First-principles data

Q: What does PBE0 give for As substituting for P (site 2 of 4) in In5AlP4Sb2 (P1) (1 in 8)?
A: The calculated widest gap near the Fermi level is 1.123 eV and the calculated gap between filled and empty levels is 1.123 eV.

Q: What does GW (G₀W₀@r2SCAN) give for a neutral cobalt monovacancy in monoclinic CoTeBr (Cm, No. 8) (36-atom cell)?
A: The calculated widest gap near the Fermi level is 0.690 eV and the calculated gap between filled and empty levels is 0.690 eV.

Task: estimate the LDA result for substitutional aluminum on the gallium site (next to 4 As) in tetragonal InGa4P2As3 (I-4m2, No. 119) (1 in 20).
Answer: calculated widest gap near the Fermi level 0.449 eV and calculated gap between filled and empty levels 0.449 eV

Q: What does GAM give for substitutional molybdenum on the tin site in chalcopyrite zinc tin phosphide (I-42d, No. 122) (1 in 10)?
A: The calculated widest gap near the Fermi level is 0.636 eV and the calculated gap between filled and empty levels is 0.636 eV.
In the lab, undoped ZnSnP2 (I-42d) shows a band gap of 1.66 eV.

Q: What does PBEsol give for a neutral aluminum monovacancy (site 3 of 3) in monoclinic GaAl4B3P8 (Cm, No. 8) (32-atom cell) (remark: doubtful: the cell, or its vacuum, may be too small for this result)?
A: The calculated widest gap near the Fermi level is 0.363 eV and the calculated gap between filled and empty levels is 0.000 eV.

Q: What does HSE06 give for a neutral Cl vacancy in K4MnCl6 (Im-3m) (44-atom cell)?
A: The calculated widest gap near the Fermi level is 3.139 eV, the calculated gap between filled and empty levels is 0.971 eV, the net spin moment of the cell is 19 μB and the largest spin moment on one atom is 4.619 μB.

Q: What does r2SCAN give for substitutional cadmium on the copper site in monoclinic Cu2ZnSiS3Se (Cm, No. 8) (1 in 8)?
A: The calculated widest gap near the Fermi level is 1.173 eV and the calculated gap between filled and empty levels is 0.000 eV.

Task: estimate the HSE06 result for substitutional selenium on the tellurium site in tetragonal K2TeBr4I2 (I4/m, No. 87) (1 in 4).
Answer: calculated widest gap near the Fermi level 2.197 eV and calculated gap between filled and empty levels 2.197 eV

Q: What does HSE06 give for monoclinic HfVO4 (C2/m, No. 12)?
A: The calculated widest gap near the Fermi level is 3.082 eV, the calculated gap between filled and empty levels is 3.082 eV and the largest spin moment on one atom is 0.793 μB.

Q: What does r2SCAN+D4 give for substitutional indium on the cadmium site (site 6 of 7) in rhombohedral Cd7S2Te5 (R3m, No. 160) (1 in 21)?
A: The calculated widest gap near the Fermi level is 0.526 eV and the calculated gap between filled and empty levels is 0.000 eV.

Q: What does HSE06 give for substitutional iron on the silicon site in chalcopyrite cadmium silicon arsenide (25% Fe)?
A: The calculated widest gap near the Fermi level is 0.428 eV, the calculated gap between filled and empty levels is 0.000 eV, the net spin moment of the cell is 4 μB and the largest spin moment on one atom is 3.646 μB.
In experiments on undoped CdSiAs2 (I-42d), the band gap is 1.55 eV.

Task: estimate the HSEsol result for a neutral boron monovacancy in a sheet of boron monoselenide (BSe) (36-atom cell).
Answer: calculated widest gap near the Fermi level 2.280 eV and calculated gap between filled and empty levels 0.000 eV

Q: What does HSE06 give for substitutional tellurium on the antimony site in trigonal BaMg2SbBi (P3m1, No. 156) (1 in 9)?
A: The calculated widest gap near the Fermi level is 1.267 eV and the calculated gap between filled and empty levels is 0.000 eV.

Q: What does r2SCAN give for alpha-tin(II) sulfide (Pnma, No. 62)?
A: The calculated widest gap near the Fermi level is 1.187 eV and the calculated gap between filled and empty levels is 1.187 eV.
In experiments on it, the band gap is 1.1 eV (herzenbergite, indirect).

Task: estimate the r2SCAN result for substitutional germanium on the lead site in cubic LiZrRhPb (F-43m, No. 216) (1 in 8).
Answer: calculated widest gap near the Fermi level 1.296 eV and calculated gap between filled and empty levels 1.296 eV

Q: What does HSE12 give for W3S4Te2 (Cm)?
A: The calculated widest gap near the Fermi level is 1.457 eV and the calculated gap between filled and empty levels is 1.457 eV.